Calculated properties

optB88-vdW+U gives orthorhombic HgCuAuI4 (P222, orthorhombic) an electron effective mass of 0.15 m_e.

r²SCAN+D3(BJ)-ATM gives MgZnO2 (C2/m) (+1% uniaxial strain along [010]) an energy relative to the unstrained cell of 0.823 meV/atom and a uniaxial stress, positive in tension of 2.720 GPa.

GGA-PBE predicts that cubic FeBaO3 (Pm-3m, cubic) has a volume of 12.3 Å³/atom. Experimentally, FeBaO3 (R3m) has a volume of 13.08 Å³/atom (293 K, diffraction).

GGA-PBEsol predicts that a two-dimensional crystal of ordered SbOCl0.5Br0.5 (+4.8% uniaxial strain in its plane, at right angles to a shortest lattice vector) has an electron affinity of 4.82 eV.

GGA-PBEsol predicts that tetragonal NiAgBaP2 (I-4m2, tetragonal) has a formation energy of -0.49 eV/atom.

PET-OMAD-S+D3(BJ) (machine-learned potential) gives monoclinic AlGaInAs3 (Cm, monoclinic) (remark: without LO-TO splitting) a highest zone-center phonon of 355 cm-1.

GGA-PBEsol predicts that monoclinic WHfO5 (Pm, monoclinic) (+1.5% biaxial strain in the (100) plane) has a lattice constant a of 3.863 Å, a lattice constant b of 3.849 Å, a lattice constant c of 6.643 Å, a density of 7.553 g/cm³, a mean distance to the nearest neighbour of 1.903 Å and a shortest distance from W to its first shell of neighbours of 1.791 Å.

GGA-PBE predicts that trigonal ZnMnTe2 (P-3m1, trigonal) (remark: doubtful: it includes the strain energy of another functional's geometry) has a formation energy of -0.09 eV/atom.

r2SCAN meta-GGA gives cubic PbCdLi2 (Fm-3m, cubic) (on the lattice of Li2CdSb) a density of states within about 0.2 eV of the Fermi level of 0.318 states/eV per atom.

r2SCAN meta-GGA gives rhombohedral MnCdSeTe (R3m, rhombohedral) (spins ferromagnetic) an electron effective mass of 0.10 m_e.

PBE+D3(BJ) gives tetragonal SnCuO2 (P4/nmm, tetragonal) a volume of 14.4 Å³/atom.

GGA-PBEsol predicts that tetragonal Al2YLaO6 (P4/mmm, tetragonal) (at 5 GPa) has a calculated smallest direct gap of 3.472 eV.

GGA-PBEsol predicts that rhombohedral InScO3 (R3c, rhombohedral) has a volume of 12.2 Å³/atom.

GGA-PBEsol predicts that rhombohedral ZnPb6Se7 (R-3m, rhombohedral) has a lattice constant a of 4.225 Å, a lattice constant c of 72.79 Å, a density of 8.240 g/cm³, a mean distance to the nearest neighbour of 2.973 Å, a shortest distance from Zn to its first shell of neighbours of 2.764 Å and a longest distance from Zn to its first shell of neighbours of 2.764 Å.

HSE03 gives Ca2SbTaO6 (I4/m) (at 2 GPa) a calculated smallest direct gap of 2.373 eV.

GW (G₀W₀@PBE) gives zinc-blende AlP (-2% biaxial strain in the (110) plane) a calculated band gap of 2.06 eV. Experiment gives unstrained AlP (zincblende, F-43m) a band gap of 2.45 eV (298 K, indirect).

DFT-LDA predicts that rhombohedral SnCo2CaO6 (R32, rhombohedral) (at 9 GPa) has a volume of 9.2 Å³/atom.

GGA-PBE predicts that rhombohedral NiPt2FeSi2 (R-3m, rhombohedral) has a magnetic moment of 0.52 μB/atom.

PBE+U predicts that rhombohedral Ni9LaGd2 (R-3m, rhombohedral) has a volume of 14.9 Å³/atom.

r2SCAN meta-GGA gives Pd6ZnBBi (P-6) a density of states within about 0.2 eV of the Fermi level of 0.427 states/eV per atom.

GGA-PBEsol predicts that Fe2CoNi (P4/mmm) has a magnetic moment of 1.93 μB/atom.

rSCAN gives CsCl-type AlPd (remark: without LO-TO splitting) a highest zone-center phonon of 229 cm-1.

EAM (force field) gives monoclinic Al2CuPt (P2/m, monoclinic) (+1.5% biaxial strain in the (001) plane) (remark: doubtful: it relaxed to a cell whose proportions differ from the given one's by over 8%) an energy relative to the unstrained cell of 4.875 meV/atom and a mean in-plane stress, positive in tension of 3.536 GPa.

GGA-PBE predicts that monoclinic Zn3BeTe4 (Cc, monoclinic) has an energy relative to the Cm order with 42% unlike pairs of -0.002 meV/atom.